spinel MgGa2O4, +3% (001) biaxial strain
functional: PET-MAD-S 1.6+D3(BJ) (machine-learned potential)
volume: 10 Å³/atom

GaAlO3 [R-3], under 4 GPa pressure
functional: PET-OMAD-S (machine-learned potential)
volume: 9 Å³/atom

rock-salt NbC [Fm-3m]
functional: DFT (PBEsol)
volume: 11 Å³/atom
experiment: volume 11.16 Å³/atom (diffraction)

ScVC2 [P63/mmc]
functional: DFT (PBE)
volume: 11 Å³/atom

Ge5SiN8 [Pm]
functional: revPBE
volume: 13 Å³/atom

SrCo7O9 [P4/mmm]
functional: PBE+U
volume: 11 Å³/atom

In2BAs3 [P3m1]
functional: DFT (PBE)
volume: 24 Å³/atom

Ba3Sn2 [P4_32_12], [001] axis strained uniaxially by -0.5%
functional: DFT (PBEsol)
volume: 38 Å³/atom

Li2Co3NbO8 [R-3m]
functional: PET-MAD-S 1.6+D3(BJ) (machine-learned potential)
volume: 9 Å³/atom

LiAsBr4 [R-3m]
functional: rVV10
volume: 25 Å³/atom

YSc2GaN4 [I4/mmm], -2% (100) biaxial strain
functional: DFT (PBEsol)
volume: 11 Å³/atom

Ge7Si5 [Cm]
functional: PET-OMat-S (machine-learned potential)
volume: 22 Å³/atom